DFT results

Crystal, Symmetry, experiment, Method, Remark, Volume [Å³ per atom]
Ba4Zr3TiO12, Im-3m, -, rigid-ion Morse (force field), -, 14
Cu, Fm-3m, volume 11.81 Å³/atom (diffraction), DFT-r2SCAN, -, 11
MoO3-II, P21/m, MoO3 (Pnma): volume 12.69 Å³/atom (diffraction), rev-vdW-DF2, -, 13
S2Se4Sn3, Cm, -, PBE+D3(BJ), -, 25
lithium-intercalated graphite (C6Li), -, -, DFT-PBEsol, -, 8
AsTa, I41md, -, DFT-PBEsol, -, 17
AlInS3, R3c, -, WC, -, 20
NiRuSi2, P21, -, DFT-PBEsol, -, 12
BiGaO3, R3c, -, DFT-PBE, -, 13
HgZnSe2, P3m1, -, Stillinger-Weber (force field), -, 25
Cd2Hg2MgTe6Zn, C2, -, DFT-PBEsol, doubtful: it relaxed to a cell whose proportions differ from the given one's by over 8%, 33
PdPtSi2, Pmn21, -, DFT-PBE, -, 15
As3Ca2Rb5, I4/mmm, -, PET-MAD-S 1.6+D3(BJ) (machine-learned potential), -, 35
GeSi7, Pm, -, GFN1-xTB (tight binding), -, 22
zinc-blende ZnSe, F-43m, volume 22.55 Å³/atom (diffraction), Stillinger-Weber (force field), -, 23
Ni4Rh, Immm, -, DFT-PBEsol, -, 11